First-principles data

Q: What does GGA-PBEsol give for Mn4N [Pm-3m] (remark: doubtful)?
A: The V/N is 10.1 Å^3/atom.
Measurements on it find a volume of 11.57 Å³/atom (diffraction).